Simulation summary

[HSE06] Ba₃PbSn₂O₉ in P3̄m1 (remark: without LO-TO splitting): top optical phonon = 753 cm-1
[Stillinger-Weber (force field)] Cd4ZnSTe4 in R3m, -1% biaxial strain in the (11-20) plane (remark: without LO-TO splitting): top optical phonon = 341 cm-1
[PBEsol] ZnScAlSe₃Te in P1 (remark: without LO-TO splitting): top optical phonon = 356 cm-1
[HSE06] LiBC₄As₄ in P4̄3m: calculated smallest direct gap = 3.656 eV, hole mass (harmonic mean over directions) = 2.227 m_e
[PET-MAD-S 1.6+D3(BJ) (machine-learned potential)] Hg₄SSe₂Te in I4̄2m: bulk modulus = 49 GPa
[r2SCAN] GaAlAsSb in R3m: lattice constant a = 4.197 Å, lattice constant c = 20.55 Å, density = 4.662 g/cm³, mean distance to the nearest neighbour = 2.518 Å, shortest distance from Al to its first shell of neighbours = 2.458 Å, longest distance from Al to its first shell of neighbours = 2.613 Å
[HSE06] chalcopyrite CuGaS2 in I-42d: lattice constant a = 5.365 Å, lattice constant c = 10.53 Å, density = 4.324 g/cm³, mean distance to the nearest neighbour = 2.301 Å, mean distance from Ga to its 4 nearest neighbours = 2.293 Å; vs expt.: a = 5.36, c = 10.49 Å (chalcopyrite, 298 K), density 4.35 g/cm³ (gallite, calculated from X-ray cell)
[PET-OMat-S (machine-learned potential)] zinc-blende GaSb in F-43m, +1% biaxial strain in the (001) plane: mean lattice thermal conductivity at 300 K = 23.71 W/(m K), lattice thermal conductivity across the c axis at 300 K = 23.81 W/(m K), lattice thermal conductivity along the c axis at 300 K = 23.53 W/(m K), mean lattice thermal conductivity at 300 K with a single isotope of each element = 24.19 W/(m K); vs expt.: unstrained GaSb (F-43m): thermal conductivity 36 W/(m K) (300 K, handbook value); unstrained GaSb (cubic, F-43m): thermal conductivity 0.33 W/(cm K) (300 K); unstrained GaSb (zincblende, F-43m): thermal conductivity 0.32 W/(cm K) (single crystal, 300 K)
[rVV10] Ti2S3Te in P3m1: volume = 22 Å³/atom
[r2SCAN] RhPt₂Sn in P4/mmm, +2.4% strain along the [110] axis, no transverse cell relaxation (remark: without LO-TO splitting): top optical phonon = 189 cm-1
[HSE06] YIn in Cmcm (remark: doubtful: it relaxed to a cell whose proportions differ from the given one's by over 8%): lowest optical phonon at the zone centre (negative if imaginary) = 59.38 cm⁻¹
[r2SCAN+D3(BJ)] SrBi₂SnO₆ in R3, under 4 GPa: calculated smallest direct gap = 3.422 eV
[PBEsol] Pt₄Sn₃SiS₄ in P1: mean electron mass = 0.23 m_e
[MACE-MPA-0 (machine-learned potential)] RhPd in P-3m1: volume = 15 Å³/atom
[HSE06] LaIn in Cmcm: volume = 33 Å³/atom
[LDA] TiSiC2 in Pmc21: hole mass (harmonic mean over directions) = 0.550 m_e
[PBEsol] CuNiAuIn₂ in Cm: density of states within about 0.4 eV of the Fermi level = 0.418 states/eV per atom, highest zone-centre vibration of the computed cell = 240.0 cm⁻¹
[BLYP] Mo₄S₇Te in R3m: volume = 21 Å³/atom
[HSE06] Sr₂Y₂AgAuSe₆ in Amm2: lowest optical phonon at the zone centre (negative if imaginary) = 17.85 cm⁻¹
[r2SCAN] Ba₂CuO₂F₂ in I4/mmm, sheared by +5.4% between the [110] and [001] axes: mean distance to the nearest neighbour = 2.380 Å, shortest distance from F to its first shell of neighbours = 2.709 Å, longest distance from F to its first shell of neighbours = 2.948 Å
[PBEsol] BeAg₂SnSe₄ in I4̄2m: lowest optical phonon at the zone centre (negative if imaginary) = 37.90 cm⁻¹
[PET-OMAD-S (machine-learned potential)] magnesium orthogermanate in Fd3̄m: lowest optical phonon at the zone centre (negative if imaginary) = 187.7 cm⁻¹
[PBEsol] Ca₂Pt₃Si in R3̄m: bulk modulus = 138 GPa
[PET-OMat-S (machine-learned potential)] MgGa₂Te₄ in P4̄2m: volume = 33 Å³/atom